HgRuP2 in R3m, #160 (at 1.5 GPa) was studied in r2SCAN meta-GGA, where its volume equals 20 Å³/atom. Within PBE+D3(BJ), CuSnO2 in P4mm, #99 is found to have a volume of 15 Å³/atom. Within DFT (PBE), Hf10MnSn7 in P-31m, #162 is found to have a volume of 21 Å³/atom. Mo2S2SeTe in P3m1, #156 (+1% biaxial strain in the (0001) plane) was studied in r2SCAN+rVV10, where its volume equals 21 Å³/atom. SnSiC2 in P3m1 (P3m1 order with 25% unlike pairs) was studied in SevenNet-l3i5 (machine-learned potential), where its volume equals 13 Å³/atom. Sr2Hg2CTe in P-6 (at 1.5 GPa) was studied in PBE+D4, where its volume equals 26 Å³/atom. Within rVV10, Ti2PtPdSi4 in Pm, #6 (-1.2% biaxial strain in the (100) plane) is found to have a volume of 16 Å³/atom. Measurements on CdS (F-43m) find a volume of 24.81 Å³/atom (diffraction). zincblende cadmium sulfide was studied in DFT (PBEsol), where its volume equals 25 Å³/atom. HfSi5N8 in R-3m, #166 was studied in DFT (PBEsol), where its volume equals 9 Å³/atom. InGaAlN3 in Cm, #8 was studied in DFT (PBE), where its volume equals 13 Å³/atom. Within SCAN, AuZnH2 in P4/mmm is found to have a volume of 13 Å³/atom. Measurements on BN (F-43m) find a volume of 5.91 Å³/atom (diffraction). Within rev-vdW-DF2, boron nitride in P-6m2, #187 is found to have a volume of 9 Å³/atom. Experiment gives Pt (Fm-3m) a volume of 15.09 Å³/atom (diffraction). Within DFT (PBE), Pt in Fm-3m is found to have a volume of 16 Å³/atom. ScNiP in F-43m was studied in MACE-MPA-0 (machine-learned potential), where its volume equals 15 Å³/atom. Within SevenNet-0 (machine-learned potential), ZnCuSi in P-62m, #189 is found to have a volume of 14 Å³/atom. MoPN3 in Amm2, #38 was studied in MACE-MPA-0 (machine-learned potential), where its volume equals 14 Å³/atom.